{"formula": "GeSi3", "sg": "P-4m2", "xc": "GFN1-xTB (tight binding)", "atomic volume [Å³ per atom]": 22.6}
{"formula": "cubic Y2O3", "sg": "Ia-3", "xc": "HSE06", "computed electronic band gap [eV]": 5.66, "expt.": "band gap = 5.6 eV (cubic)"}
{"formula": "Cd3GeS3Te", "sg": "Amm2", "case": "-4.5% equibiaxial strain in (001)", "xc": "HLE17", "computed electronic band gap [eV]": 1.58}
{"formula": "IrSn4", "sg": "P3121", "xc": "BEEF-vdW", "atomic volume [Å³ per atom]": 24.5, "expt.": "IrSn4 (I41/acd): volume = 22.66 Å³/atom (diffraction)"}
{"formula": "C16H10HgN4S4", "sg": "C2", "xc": "HSE06+D3", "min. S–1NN distance [Å]": 1.633, "maximum first-shell S–neighbour separation r_max [Å]": 1.722}
{"formula": "Ag4CaBa3Se2Te2F4", "sg": "I4mm", "case": "+0.8% equibiaxial strain in (001)", "xc": "r2SCAN", "atomic volume [Å³ per atom]": 22.9}
{"formula": "Ag3Pt4Ir", "sg": "P3m1", "case": "+0.5% equibiaxial strain in (0001)", "xc": "PBEsol", "density of states within about 0.2 eV of the Fermi energy [states/eV per atom]": 1.247, "degree of spin polarisation around EF [%]": 0.99, "E(ε) − E(0) [meV/atom]": 0.929, "average in-plane stress (tensile positive) [GPa]": 1.832}
{"formula": "Ru2NbTa3", "sg": "P-1", "xc": "OFR2", "remark": "doubtful: the cells may differ in a second way, such as a distortion that only some of them made, so their differences needn't come from the stated change", "density of states within about 0.4 eV of the Fermi energy [states/eV per atom]": 0.751}
{"formula": "Cu3Se2", "sg": "R32", "xc": "PBEsol", "atomic volume [Å³ per atom]": 16.2, "expt.": "Cu3Se2 (P-421m): volume = 17.54 Å³/atom (diffraction)"}
{"formula": "Ga7P2As4Sb", "sg": "R3m", "xc": "PET-OMAD-S (machine-learned potential)", "elastic constant C44 [GPa]": 32.24, "polycrystalline Poisson's ratio ν (Hill average)": 0.263, "hardness (Vickers, empirical estimate) [GPa]": 5.493, "polycrystalline longitudinal elastic wave velocity vl [km s⁻¹]": 4.721, "transverse wave speed cT in a polycrystalline solid [km s⁻¹]": 2.677, "Debye temperature from elastic constants [K]": 313.0}
{"formula": "NiPt2Pd3Fe2", "sg": "Amm2", "case": "-3% strain applied along the [010] axis", "xc": "PBEsol", "atomic volume [Å³ per atom]": 13.4}
{"formula": "Sn4ZnAlIn4Mg2", "sg": "I222", "case": "ε_biax = -1.5% in the (010) plane, all other strains zero", "xc": "PET-MAD-S 1.6 (machine-learned potential)", "E(ε) − E(0) [meV/atom]": 3.387, "average in-plane stress (tensile positive) [GPa]": -1.539}
{"formula": "In2Ag4Ca3", "sg": "C2/m", "case": "+1.2% strain applied along the [100] axis", "xc": "PBEsol", "atomic volume [Å³ per atom]": 23.8}
{"formula": "La4SbTe3", "sg": "Cmmm", "xc": "HSE06", "lowest optical phonon frequency at Γ (imaginary shown as negative) [cm-1]": 51.23}
{"formula": "In2Al5As4Sb3", "sg": "R3m", "xc": "PET-OMat-S (machine-learned potential)", "remark": "without LO-TO splitting", "maximum zone-center phonon frequency (no LO-TO splitting) [cm-1]": 357}
{"formula": "ScHf2As", "sg": "Cmcm", "xc": "HSE06", "lowest optical phonon frequency at Γ (imaginary shown as negative) [cm-1]": 77.91}
{"formula": "VLiNaF6", "sg": "P312", "xc": "OFR2", "remark": "doubtful: it includes the strain energy of another functional's geometry", "enthalpy of formation [eV/atom]": -2.88}
{"formula": "CuC2N3", "sg": "Cmcm", "case": "+3.6% shear, axes [001] and [100]", "xc": "DD-RSH-CAM", "absorption edge at α = 10 μm⁻¹ [eV]": 5.106, "power reflection coefficient at 589 nm [%]": 10.73, "real refractive index (589 nm)": 1.974, "extinction coefficient κ (λ = 589 nm)": 0.000, "real refractive index (193 nm)": 2.196, "extinction coefficient κ (λ = 193 nm)": 0.959}
{"formula": "Mn2HfBa3O9", "sg": "P-3m1", "case": "+3% shear, axes [0001] and [11-20]", "xc": "HSE06", "magnetic moment [μB/atom]": 0.00}
{"formula": "MoNb2TaS8", "sg": "Pmm2", "xc": "HSE06+D3(BJ)", "density of states within about 0.4 eV of the Fermi energy [states/eV per atom]": 0.371}
{"formula": "CoTaTi", "sg": "Fmmm", "case": "+3% equibiaxial strain in (010)", "xc": "rMS-RPBEl", "computed electronic band gap [eV]": 0.00}
{"formula": "Pb2TiCaO6", "sg": "P4mm", "case": "+1.5% equibiaxial strain in (001)", "xc": "GLLB-SC", "direction-averaged hole mass mh (harmonic mean) [m0]": 0.950}
{"formula": "Al3Sc9N2", "sg": "P-3m1", "xc": "MACE-MPA-0 (machine-learned potential)", "shear modulus (VRH average) [GPa]": 58.97, "polycrystalline Young's modulus (Hill) [GPa]": 142.0, "elastic constant C11 [GPa]": 170.4, "elastic constant C12 [GPa]": 40.56, "elastic constant C13 [GPa]": 29.52, "elastic constant C33 [GPa]": 179.0}
{"formula": "FeGaO4", "sg": "I41md", "xc": "PBEsol", "magnetic moment [μB/atom]": 0.00}